Crystal, Symmetry, System, Method, Remark, Result, expt.
Cu, Fm-3m, "Nb substituting for Cu, 1 in 27", vdW-DF, -, N(E) within ~0.4 eV of EF 0.430 states/eV per atom, -
AsN5P2, #8, -, AM05, doubtful, hole conductivity effective mass (directional harmonic mean) 1.119 m0, -
F2Mg, #74, "Bi_Mg defect, 1-in-8 replacement", r2SCAN meta-GGA, -, net magnetic moment of the simulation cell (spin only) 1 Bohr magnetons; largest on-site spin moment 0.431 Bohr magnetons, -
3R-MoSe2, #160, "ultrathin sheet, number of layers: 2", r2SCAN+D3(BJ), -, cleaving energy 0.45 J m⁻², -
zinc-blende CSn, #216, "N_C defect, 1-in-16 replacement", PBE+D3(BJ), doubtful, net magnetic moment of the simulation cell (spin only) 0.146 Bohr magnetons; largest on-site spin moment 0.028 Bohr magnetons, -
(100)-oriented CoSiV surface, #62, slab thickness = 8.9 Å, GGA-PBE, -, N(E) within ~0.2 eV of EF 0.852 states/eV per atom, -
MgAl2H8, P-3m1, "sheet, 2 layers", r2SCAN+D3(BJ), -, electron affinity (EA) 2.82 eV, -
(010)-oriented AuCoSi2 surface, #31, slab thickness = 5.5 Å, GGA-PBE, -, specific surface energy 1.25 J m⁻², -
BiS4Ta, #8, "ultrathin sheet, 1L", GGA-PBE, doubtful: it includes the strain energy of another functional's geometry, formation energy per atom -0.50 eV per atom, -
TiWAsP, Imm2, "(010) surface, 9.9 Å film", GGA-PBEsol, -, ⟨dNN⟩ 2.441 Å; extent of the slab's atomic coordinates along the surface normal 8.796 Å; minimum interatomic distance 2.324 Å, -
Al2GaO6Sc, #44, "N_O defect (next to 2 Al and 1 Sc), 1-in-24 replacement", r2SCAN meta-GGA, -, lattice parameter a 5.182 Å; b 7.477 Å; c lattice constant 4.858 Å; mean distance between the dopant and its 3 nearest neighbours 1.989 Å; ΔV_atom/V_atom 0.913 %, -
(010)-oriented Br3CsPb surface, #62, slab thickness = 9.0 Å, revPBE, -, ionization potential (IP) 5.77 eV, Br3CsPb (Pnma): ionisation energy 5.8 eV (film)
Hf2Ni8AsP3, Amm2, -, r2SCAN meta-GGA, -, "N(E) within ~0.4 eV of EF 0.654 states/eV per atom; E_mix (ref. HfNi4As2 and HfNi4P2, both P42/mnm) 1.996 meV per atom", -
(110)-oriented zinc-blende BiGa surface, -, slab thickness = 6.8 Å, GGA-PBE, -, work function φ 4.21 eV, -
Ge5N8Si, #6, -, r2SCAN meta-GGA, -, lattice parameter a 7.966 Å; b 3.052 Å; c lattice constant 7.980 Å; lattice angle β of the conventional cell 119.9 °, -
AlAsGaSb, #156, -, GGA-PBEsol, without LO-TO splitting, top zone-centre optical mode 323 1/cm, -